Simulation summary

With PBE, we obtain for CuLi2N (space group P3m1, trigonal) an electronic DOS in a window of about ±0.2 eV centered on the Fermi energy of 0.100 states/eV per atom.
Calculations on willemite-II Si3N4 (space group I-43d) with PBEsol yield a V/N of 9.7 Å³/atom. When Si3N4 (P63/m) is measured, the volume is 10.39 Å³/atom (200 K, diffraction).
Calculations on a sheet of InGaSe2 with PBE+D3(BJ) (remark: doubtful) yield an ionization energy of 6.05 eV.
Calculations on LiAsF6 (space group R-3, rhombohedral) (+1.6% (0001) biaxial strain) with GW (G0W0@PBE) yield a calculated band gap of 10.67 eV.
Calculations on TiSi2O6 (space group C222, orthorhombic) (constrained to the GeSi2O6 lattice) with HSE06 yield a calculated direct band gap of 6.381 eV.
Calculations on a sheet of Hf2Te3S3 with PBEsol yield a lattice parameter a of 3.676 Å, a b-axis lattice constant of 5.904 Å, a nearest-neighbor distance averaged over all atoms of 2.537 Å, a height difference Δz between the highest and lowest atoms of 6.437 Å, a minimum first-shell distance around S of 2.095 Å and a longest center-to-vertex distance in the S coordination polyhedron of 2.565 Å.
Calculations on SnO (space group Pmn21) with LDA (remark: doubtful: it relaxed to a cell whose proportions differ from the given one's by over 8%) yield an E_f of -1.40 eV/atom. Experiment gives SnO (P4/nmm) a formation enthalpy of -285.8 kJ/mol (298 K, Barin thermochemical tables).
Calculations on NaLiTaNbO6 (space group R3) (-2.4% biaxial strain in the (0001) plane, other dimensions held) with HSE06@PBE yield a calculated band gap of 5.24 eV.